DFT results

We ran PBE on Y2Al3BN6 (P3m1) and found that its volume per atom is 12.3 Å³/atom. When CsBa (C2/m) (under uniaxial strain of -0.5% in the [010] direction) is calculated with PET-MAD-S 1.6 (machine-learned potential), the volume per atom is 85.3 Å³/atom. We ran PBE on Au4N3F3 (C2) and found that its volume per atom is 15.5 Å³/atom. When Sn3Si3P8 (P-6) is calculated with PET-OMat-S (machine-learned potential), the volume per atom is 25.6 Å³/atom. We ran r2SCAN on WMoO6 (Amm2) (-2% biaxial strain in the (001) plane) and found that its volume per atom is 13.8 Å³/atom. When HfSSe (P-3m1) is calculated with rVV10, the volume per atom is 24.2 Å³/atom. We ran PBE on HfMg (P-6m2) and found that its volume per atom is 22.0 Å³/atom. When Sn2CSe6 (C222) (under an applied pressure of 1.5 GPa) is calculated with PBEsol, the volume per atom is 31.1 Å³/atom. When As2Se3 (C2/m) is calculated with PBEsol+D3, the volume per atom is 22.0 Å³/atom. When it is measured, the volume is 23.13 Å³/atom (diffraction). When NaMnSiO4 (Pnma) is calculated with PBE+U, the volume per atom is 11.5 Å³/atom. We ran MACE-MPA-0 (machine-learned potential) on W5N6 (P6_3/mcm) and found that its volume per atom is 10.3 Å³/atom. When SnSi6Ge7 (R3) (+1.6% (0001) biaxial strain) is calculated with PET-OMat-S (machine-learned potential), the volume per atom is 23.5 Å³/atom. We ran LDA on Si4C3Ge (Amm2) (under uniaxial strain of +2% in the [001] direction) and found that its volume per atom is 12.3 Å³/atom. We ran SevenNet-0+D3(BJ) (machine-learned potential) on In2Ga6Te3Se5 (P3m1) and found that its volume per atom is 27.9 Å³/atom. We ran PET-MAD-S 1.6 (machine-learned potential) on Mg4Te3Se (P-43m) and found that its volume per atom is 31.7 Å³/atom. We ran PBEsol on Pb2HfSnO6 (Pmm2) (+1.2% (001) biaxial strain) and found that its volume per atom is 14.1 Å³/atom. We ran PBE on zinc blende HgSe (F-43m) (+4.5% (001) biaxial strain) and found that its volume per atom is 31.6 Å³/atom. As measured, unstrained HgSe (F-43m) has a volume of 28.15 Å³/atom (diffraction). When Ca2ZrTiO6 (P4mm) is calculated with MACE-MPA-0 (machine-learned potential) (remark: doubtful: it relaxed to a cell whose proportions differ from the given one's by over 8%), the volume per atom is 14.4 Å³/atom. We ran SevenNet-0 (machine-learned potential) on Zn3SeTe2 (P3m1) (+2% biaxial strain in the (0001) plane) and found that its volume per atom is 28.2 Å³/atom. When Cd2HgF6 (Immm) is calculated with PBEsol, the volume per atom is 13.1 Å³/atom. When Nd2YCo6Pb3 (P6_3/mmc) is calculated with PBE, the volume per atom is 18.6 Å³/atom. We ran PET-OMAD-S (machine-learned potential) on KLiH2S2 (P-4m2) (under an applied pressure of 8 GPa) and found that its volume per atom is 14.3 Å³/atom. We ran PBE on Ti3Ni4 (R-3) and found that its volume per atom is 13.2 Å³/atom. Measurements on it find a volume of 13.23 Å³/atom (diffraction). When Sn2STe (Pm) (-0.75% biaxial strain in the (010) plane) is calculated with PBEsol, the volume per atom is 28.7 Å³/atom. We ran PBEsol on Cd4SSeTe2 (P3m1) and found that its volume per atom is 30.2 Å³/atom. We ran PET-OMat-S (machine-learned potential) on LiNb2AgO6 (R32) (under uniaxial strain of +1% in the [0001] direction) and found that its volume per atom is 12.0 Å³/atom. When In5GaP6 (Pm) is calculated with LDA, the volume per atom is 23.9 Å³/atom. When InGa2As3 (P6_3mc) is calculated with r2SCAN, the volume per atom is 24.6 Å³/atom. We ran SevenNet-l3i5 (machine-learned potential) on La2ZnO4 (Cmce) and found that its volume per atom is 14.4 Å³/atom. When In4Se3S (P3m1) (-0.5% uniaxial strain along [1-100]) is calculated with PBE+D3(BJ), the volume per atom is 28.2 Å³/atom. We ran PBEsol on Pt2MnGa (Fm-3m) and found that its volume per atom is 14.4 Å³/atom. We ran r2SCAN on MgZnHf2O6 (R3) (at 6 GPa) (remark: doubtful) and found that its volume per atom is 11.0 Å³/atom.